Computed values

Within PBE+D3(BJ), trigonal Pt₂S₃Te (P3m1) is found to have a unit-cell edge length a of 3.705 angstrom and a lattice parameter c of 9.398 angstrom.
Within PBE, rhombohedral zinc silicon nitride (R3m) is found to have a hole effective mass mh* harmonically averaged over directions of 0.533 m_0, a Hill-averaged shear modulus GH of 90.22 GPa, an E_VRH of 229.5 GPa, an elastic tensor component C11 of 312.6 GPa and an elastic tensor component C12 of 110.1 GPa.
Within LDA, Inᵢ× in trigonal indium arsenide (P3m1) (36-atom simulation cell) is found to have a calculated highest occupied to lowest unoccupied eigenvalue gap of 0.000 eV.
Within PBEsol, V_Al× in aluminum antimonide (in the antimony-rich limit, using a cell of 54 atoms) is found to have a ΔEf of 2.21 eV.
Within PBEsol, orthorhombic FeNiTlTeS (C222₁) (remark: not the ground state) is found to have a net magnetization of 0.41 μB per atom.
monoclinic intermetallic Ag₅HgSn₂ (Pm) was studied in LDA, where its density of states within about 0.4 eV of the Fermi energy equals 0.269 states/eV per atom.
Within PBE, trigonal gallium aluminum nitride Ga₃AlN₄ (P3m1) is found to have an average volume per atom of 11.5 Å³/atom.
V_Ni× in beta-H₂NiO₂ (+0.75% biaxial strain in the (0001) plane, 45-atom supercell) was studied in r2SCAN+rVV10, where its net spin magnetization integrated over the cell equals 14 μB and its maximum spin magnetic moment on a single atom equals 1.658 μB.
Within PBE+D3(BJ), the (112̄0) trigonal gallium aluminum nitride GaAlN₂ surface (P3m1) (d_slab = 7.9 Å) is found to have a calculated electronic band gap of 2.22 eV.
Within PBE, orthorhombic GaInAsSb (Pmm2) is found to have a calculated highest occupied to lowest unoccupied eigenvalue gap of 0.000 eV.
Nb_W× in orthorhombic niobium tungsten oxide NbWO₄ (Cmmm) (24-atom cell, μi = μi(pure element)) was studied in LDA, where its ΔEf equals -2.04 eV.
Within PBE, the (11-20) surface of AuInSe2 (R3m) (8.6 Å film) is found to have an ionisation energy of 5.29 eV.
Within PBEsol, triclinic Sn₂SeS₃ (P1) is found to have a volumetric mass density of 4.031 g/cm3, a mean nearest-neighbor separation of 2.435 angstrom, an average distance from S to its 2 nearest neighbors of 2.416 angstrom and an average distance from Se to its 2 nearest neighbors of 2.538 angstrom.
CsCl-type cesium bromide was studied in PBE0, where its calculated electronic band gap equals 6.48 eV. In the lab, CsBr (Pm-3m) shows a band gap of 7.3 eV.
The (11-20) surface of K2ClI (R-3m) (6.8 Å film) was studied in WC, where its ionisation energy equals 4.92 eV.
Within PBE+D3(BJ), the (112̄0) rhombohedral Sr₂F₃Cl surface (R3m) (d_slab = 6.3 Å) is found to have a calculated electronic band gap of 4.73 eV.